Calculated properties

compound	space group	case	method	remark	result	observed
ordered Hg0.5Zn0.5Se(11-20) slab	R3m, no. 160	slab thickness = 6.2 Å	r2SCAN	-	electron affinity 4.3 eV	-
ordered InP0.5Sb0.5	P3m1, no. 156	Ge_{Sb} defect, +0.5% biaxial strain in the (0001) plane, 1/9 doping	LDA	-	substitution energy 0.5 eV	-
Th-Rh-Ga compound ThRhGa	P-62m, no. 189	-	r2SCAN+rVV10	-	density of states within about 0.4 eV of the Fermi level 0.607 states/eV per atom	-
ordered Sn0.5Si0.5O2(100) slab	Pmn21, no. 31	slab thickness = 4.4 Å	LDA	-	electron affinity 7.0 eV	-
CsRbZrF6	P3m1	-	PBEsol	-	volume 18 Å³ per atom	-
ordered Sn0.5Ge0.5O2	Cmmm, no. 65	neutral O_{i} defect, 24 atoms/cell	PBE	-	largest shift of a host atom 0.709 Å	-
Cd2Al3CrS8 (cadmium aluminum chromium sulfide)	R-3m, no. 166	-	r2SCAN+rVV10	-	shear modulus (Hill average) 35.98 GPa; Young's modulus (Hill average) 95.40 GPa; largest spin moment on one atom 2.757 μB; energy of mixing from CdCr2S4 and CdAl2S4 in the Fd-3m structure -1.818 meV/atom; Poisson's ratio (Hill average) 0.326; longitudinal speed of sound in a polycrystal 6.071 km/s	-
Ga2AlP2As	P3m1	-	HSE06@PBE	-	theoretical widest gap near the Fermi level 2.137 eV; theoretical gap between filled and empty levels 2.137 eV	-
α-Si3N4	-	Ce_{Si} defect (site 1 of 2), 1/12 substitution	PBEsol	-	theoretical widest gap near the Fermi level 1.497 eV; theoretical gap between filled and empty levels 1.497 eV	undoped Si3N4 (P31c): optical gap 5.6 eV (powder, diffuse reflectance edge)
ScVSi4	-	(110) film, about 8 Å thick (on the ordered crystal's own axes), with Y for the outermost Sc	PBEsol	doubtful: the cells may differ in a second way, such as a distortion that only some of them made, so their differences needn't come from the stated change	magnetic moment 0.1 μB per atom	-
InGaAlAs3	P3m1	(11-20) surface, 4.2 Å film	PBEsol+D3	doubtful: it includes the strain energy of another functional's geometry	surface energy 0.7 J/m²	-
La-Y compound LaY	P-6m2, no. 187	(11-20) surface plane, slab thickness = 10.7 Å	LDA	-	mean distance to the nearest neighbour 3.404 Å; distance between the film's outermost nuclei 8.975 Å; shortest distance between two atoms 3.393 Å	-
Hf3ZrS8	P2/m	-	HSE06@PBE	-	theoretical band gap 1.7 eV	-
CdI2-type MgCl2	-	S_{Cl} defect, +1% biaxial strain in the (0001) plane, 1/36 doping	rVV10	-	net spin moment of the cell 1 μB; largest spin moment on one atom 0.542 μB	-
WMoGe2Si2	C2/m	neutral W-on-Mo antisite, 36-atom cell, from the pure elements	r2SCAN	doubtful: it includes the strain energy of another functional's geometry	formation energy 0.5 eV	-
In4AlAs4Sb	I-4, no. 82	-	PBE+D3(BJ)	-	formation energy -0.2 eV per atom	-
Ta3Nb2C5	R-3m	Hf substituting for Ta (site 1 of 2), 11.1% Hf	PBE	-	density of states within about 0.4 eV of the Fermi level 0.329 states/eV per atom	-
GaAl3AsSb3	R3m, no. 160	-	PET-OMat-S (machine-learned potential)	without LO-TO splitting	highest zone-center phonon 347 cm⁻¹	-
theta-Al2O3	C2/m	neutral O vacancy (site 1 of 3), 30-atom cell, Al-rich	PBEsol	-	formation energy 1.4 eV	-
ordered LiCl0.75Br0.25	Cmmm, no. 65	Te_{Cl} defect (site 2 of 2), 1/12 substitution	PET-OMat-S+D3(BJ) (machine-learned potential)	-	substitution energy 4.2 eV	-
Mg2Cu3Si	P63/mmc	-	PBEsol	-	density of states within about 0.4 eV of the Fermi level 0.230 states/eV per atom	-
Na2Li4InSb (sodium lithium indium antimonide)	R-3m, no. 166	(10-10) surface plane, slab thickness = 6.9 Å	MACE-MPA-0 (machine-learned potential)	-	surface energy 0.5 J/m²	-
orthorhombic NiGe(100) slab	Pnma, no. 62	slab thickness = 8.1 Å	PBE	-	surface energy 1.7 J/m²	-
CoC2N2S2	C2/m, no. 12	two-dimensional (2D) nanosheet, 1L nanosheet	r2SCAN+rVV10	-	mean distance to the nearest neighbour 1.400 Å; height between the outermost atoms 3.010 Å; lattice constant a 3.571 Å; lattice constant b 10.21 Å	-